MACE-MPA-0 (machine-learned potential) predicts that a neutral missing silicon atom (site 1 of 4) in ordered Sn0.5Ge0.5Si2N4 [Pm, monoclinic] (supercell size: 28 atoms, reference: pure elements) (remark: doubtful: the cell, or its vacuum, may be too small for this result) has a formation energy E_f of 8.8 eV.

r2SCAN+SOC gives D022 TaAl3 [I4/mmm] a D(E) averaged from about 0.4 eV below to about 0.4 eV above E_F of 0.158 states/eV per atom.

AM05 predicts that a substitutional tin impurity at the lead site (site 2 of 4) in ordered PbS0.125Te0.875 [P-1, triclinic] (1/16 substitution) (remark: doubtful: the cells may differ in a second way, such as a distortion that only some of them made, so their differences needn't come from the stated change) has a theoretical widest band gap in the vicinity of the Fermi level of 0.681 eV and a theoretical occupied-unoccupied gap of 0.681 eV.

r²SCAN predicts that InAl2As3 [Cmc2_1, orthorhombic] has a volume per atom of 25 Å^3/atom.

revTPSS gives a neutral missing silver atom in Mg4RhPd2Ag [R-3m, rhombohedral] (supercell size: 32 atoms, reference: pure elements) (remark: doubtful: it includes the strain energy of another functional's geometry) a formation energy E_f of 0.7 eV.

MACE-MPA-0 (machine-learned potential) predicts that a neutral missing carbon atom (site 2 of 2) in Nb2CN [P-6m2, hexagonal] (supercell size: 48 atoms, reference: pure elements) has a formation energy E_f of 0.9 eV.

HSE predicts that Ta substituting for W in W2Rh9Ga [P4/mmm] (1 in 8) has a substitutional energy of -1.6 eV.

HSE gives a NiAl5(110) slab [P4/mmm, tetragonal] (film thickness 3.9 Å) (remark: doubtful: it includes the strain energy of another functional's geometry) a specific surface energy of 1.3 J m⁻².

PET-OMat-S (machine-learned potential) gives IrCo2Al4 [R-3m, rhombohedral] (remark: without LO-TO splitting) a highest Γ-point phonon frequency of 376 cm⁻¹.

HSE gives the (110) surface of Tl4ZrTe4 [C2/m] (12.1 Å film) a theoretical lowest direct band-gap energy E_dir of 1.367 eV.

r²SCAN gives Ca substituting for Ta in M-type LuTaO4 [C2/c] (1 in 4) a net spin magnetization integrated over the cell of 3 Bohr magnetons and a highest spin moment of any atom of 0.646 Bohr magnetons.

HSE gives a KHfO3(010) slab [C2/c, monoclinic] (film thickness 11.4 Å) (remark: doubtful: it includes the strain energy of another functional's geometry) a specific surface energy of 1.3 J m⁻².

r²SCAN gives an ordered In0.5Al0.5Sb(11-20) slab [R3m, rhombohedral] (film thickness 4.5 Å) a VBM depth below vacuum of 5.2 eV.

vdW-DF2 predicts that an YNi2CuGa4(11-20) slab [R-3m, rhombohedral] (film thickness 6.1 Å) has a D(E) averaged from about 0.2 eV below to about 0.2 eV above E_F of 0.450 states/eV per atom.

r²SCAN gives a Ba4SnP(101) slab [P4/mmm, tetragonal] (film thickness 4.6 Å) a specific surface energy of 0.4 J m⁻².

PET-MAD-S 1.6 (machine-learned potential) predicts that NaSnF2Br [P2_1/m, monoclinic] has a volume per atom of 21 Å^3/atom.

PET-OMat-S+D3(BJ) (machine-learned potential) gives a substitutional gallium impurity at the zinc site in CdHgZnS3 [P1, triclinic] (1/4 substitution) a substitutional energy of 0.3 eV.

GGA-PBEsol predicts that a HfTi2Si2(101) slab [P4/mbm, tetragonal] (film thickness 7.5 Å) has an E_vac − E_F of 3.8 eV.

HSE gives AgPdAuSn4 [P2/m, monoclinic] (remark: doubtful: it includes the strain energy of another functional's geometry) a formation energy of -0.2 eV per atom.

HSE predicts that a neutral missing oxygen atom (next to 2 Fe) in Pb2FeNbO6 [Amm2, orthorhombic] (supercell size: 30 atoms, reference: pure elements) (remark: not the ground state; doubtful: it includes the strain energy of another functional's geometry) has a formation energy E_f of 3.6 eV.

SevenNet-0 (machine-learned potential) predicts that a substitutional vanadium impurity at the tantalum site (next to 8 Mo and 6 Ta) in Ta3Mo5 [I4mm, tetragonal] (1/12 substitution) has a substitutional energy of 0.4 eV.

MS1 predicts that the (110) facet of dicopper tin trisulfide (Cu2SnS3) [Cmc2_1, orthorhombic] (film thickness 11.4 Å) has a VBM depth below vacuum of 5.1 eV. Measurements on Cu2SnS3 (Cc) find an ionisation energy of 5.18 eV (powder, photoemission yield spectroscopy).

GGA-PBEsol predicts that a neutral La vacancy in LaRuRhAs2 [I-4m2] (25-atom cell, from the pure elements) has a formation energy E_f of 3.5 eV.

r2SCAN+rVV10 gives a neutral missing copper atom in NiCuSn2 [Pmma, orthorhombic] (supercell size: 32 atoms, reference: pure elements) a formation energy E_f of 0.7 eV.